Simulation summary

[HSE06] LaAlO3 in P63/mmc: V/N = 13.5 Å³ per atom; vs experiment: LaAlO3 (Pm-3m): volume = 11.11 Å³/atom (diffraction)
[LAK] HfZr₂Ti₃Nb₃Ga₃ in Cmm2, #35: electronic density of states near the Fermi level (within about 0.4 eV) = 1.008 states/eV per atom
[r2SCAN] LuGaNb₂O₈ in Cm, #8: computed energy gap = 3.77 eV
[PET-MAD-S 1.6+D3(BJ) (machine-learned potential)] CdSiN₂ in I4̄2d, #122, (001)-plane biaxial strain: +2.4%, cell clamped out of plane: E_strain = 17.90 meV per atom, average in-plane stress (tensile positive) = 9.732 GPa
[vdW-DF-cx] Zn₂Cu in P4/nmm, #129, under biaxial strain of -3.6% in the (001) plane: electronic density of states near the Fermi level (within about 0.2 eV) = 0.220 states/eV per atom
[HSE06] CsSbSe₂ in R3m, #160: formation energy from the elements = -0.68 eV atom⁻¹
[revTPSS] Zr₂ZnIn in Cmmm, #65: computed energy gap = 0.00 eV
[PBEsol] Sc₆CoRu₃Ni₂ in I4mm, #107: V/N = 15.5 Å³ per atom
[CAM-B3LYP] CdZn3W4O16 in P2: computed minimum direct band gap = 7.567 eV
[r2SCAN] K₂PdS₂ in Cmc2₁, #36: formation energy from the elements = -1.08 eV atom⁻¹
[MACE-MPA-0 (machine-learned potential)] Rb₂SiH₆ in Fm3̄m, #225: V/N = 14.6 Å³ per atom
[PBEsol] Cd₂Hg₂ZnSe₅ in Cm, #8: Hill shear modulus = 16.74 GPa, Young's modulus E in the Hill approximation = 45.50 GPa, Voigt-Reuss-Hill Poisson ratio ν_VRH = 0.359, polycrystalline longitudinal sound velocity = 3.383 km s⁻¹, polycrystalline transverse sound velocity = 1.587 km s⁻¹, Debye temperature from elastic constants = 177.0 K
[r2SCAN] delafossite YCuO2 in R-3m: a-axis length = 3.531 Å, lattice parameter c = 17.06 Å, ρ = 4.990 g/cm³, average nearest-neighbor distance = 1.933 Å, shortest Cu–neighbor distance in the first coordination shell = 1.817 Å, largest Cu–ligand distance in the first coordination shell = 1.817 Å; vs experiment: a = 3.53, c = 17.13 Å (3-layer polytype, powder)
[PBEsol] SrScPd₂Al in I4̄m2, #119: computed energy gap = 0.00 eV
[r2SCAN] La₂TiNbGe₂ in P4̄m2, #115: electronic density of states near the Fermi level (within about 0.2 eV) = 0.804 states/eV per atom
[r2SCAN] TaPd₂Al in P4/mmm, #123: a-axis length = 2.887 Å, lattice parameter c = 7.229 Å, ρ = 11.60 g/cm³, average nearest-neighbor distance = 2.663 Å, shortest Al–neighbor distance in the first coordination shell = 2.596 Å, largest Al–ligand distance in the first coordination shell = 2.887 Å
[MS-PBEl] Nb₃Cr in Immm, #71: electronic density of states near the Fermi level (within about 0.2 eV) = 1.040 states/eV per atom, mean Fermi velocity ⟨v_F⟩ = 4.061 10⁵ m/s
[r2SCAN] In₃AsSb₂ in P3m1, #156, same cell size and shape as In₃PSb₂: wavenumber of the lowest-lying optical phonon at the Brillouin zone centre (negative if imaginary) = 30.39 1/cm
[r2SCAN] LiSr₂NS in P4/mmm, #123: m_h* (harmonic average over directions) = 0.749 m_e, optical transition energy (median) = 5.390 eV
[r2SCAN] FeCuN in P4/nmm, #129, at a pressure of 12 GPa: a-axis length = 2.785 Å, lattice parameter c = 7.474 Å, ρ = 7.641 g/cm³, average nearest-neighbor distance = 1.950 Å, shortest Fe–neighbor distance in the first coordination shell = 1.969 Å, largest Fe–ligand distance in the first coordination shell = 2.144 Å
[DD-r²SCANH] AgSc₂AsSe₂ in I4̄m2, #119, +3% [100] uniaxial strain: computed minimum direct band gap = 2.616 eV
[HSE06] Sc₂YAlN₄ in P3m1, #156: computed minimum direct band gap = 2.815 eV
[mTASK] Rb2P2SO5 in Imm2: computed energy gap = 6.06 eV
[HSE06] HfSc₃In₄ in I4/mmm, #139 (remark: without LO-TO splitting): maximum zone-center phonon frequency (no LO-TO splitting) = 258 1/cm